Simulation summary

ZnSnO$_{2}$ in P4mm, pressure: 4 GPa by SevenNet-l3i5+D3(BJ) (machine-learned potential) => volume 14.0 Å³/atom
AlKTe$_{2}$ in I4/mcm, ε$_{biax}$ = -1% in the (001) plane by DFT-PBEsol => static dielectric constant 9.8
In2GaP2As in P3m1 by DFT-PBE => formation energy -0.28 eV/atom
Nb$_{2}$Te in P$\bar{3}$m1 by DFT-PBE => density of states within about 0.2 eV of the Fermi level 0.982 states/eV per atom
AlCoIr$_{2}$ in P3m1 by DFT-PBEsol => formation energy -0.16 eV/atom
Mg3ZnO4 in P4/mmm by DFT-PBEsol => volume 9.4 Å³/atom
PtPdTe$_{2}$ in P$\bar{3}$m1 by DFT-r2SCAN => volume 21.9 Å³/atom
Al$_{2}$InN$_{3}$ in P6$_{3}$mc, [1$\bar{1}$00]–[0001] shear strain: +3.38% by PET-MAD-S 1.6+D3(BJ) (machine-learned potential) => energy relative to the unstrained cell 3.283 meV/atom, shear stress 2.589 GPa
Zn$_{7}$Nb$_{6}$ in R$\bar{3}$m, ε$_{biax}$ = -3% in the (0001) plane by DFT (LDA) => lattice constant a 4.822 Å, lattice constant c 27.47 Å, density 9.140 g/cm³, mean distance to the nearest neighbour 2.527 Å, shortest distance from Zn to its first shell of neighbours 2.381 Å, longest distance from Zn to its first shell of neighbours 2.930 Å
rock-salt LiBr in Fm-3m by DFT-r2SCAN => Poisson's ratio (Hill average) 0.228, longitudinal speed of sound in a polycrystal 3.915 km/s, transverse speed of sound in a polycrystal 2.325 km/s, elastic Debye temperature 278.9 K; vs experiment: Poisson's ratio 0.256 (298 K, isotropic value quoted from compiled elastic data), longitudinal speed of sound 3.613 km/s (rock salt, 300 K, Hill average of single-crystal elastic constants, ultrasonic pulse), transverse speed of sound 2.083 km/s (rock salt, 295 K, Hill average of single-crystal elastic constants, ultrasonic pulse), Debye temperature 274 K (rocksalt, calorimetric, low-temperature limit)
rock salt lutetium(III) nitride, ε$_{biax}$ = +0.8% in the (001) plane by DFT (LDA) => volume 12.8 Å³/atom; vs experiment: unstrained LuN (Fm-3m): volume 13.53 Å³/atom (diffraction)
Zr$_{2}$SrBaO$_{6}$ in Amm2 by DFT-HSE06 => calculated smallest direct gap 5.176 eV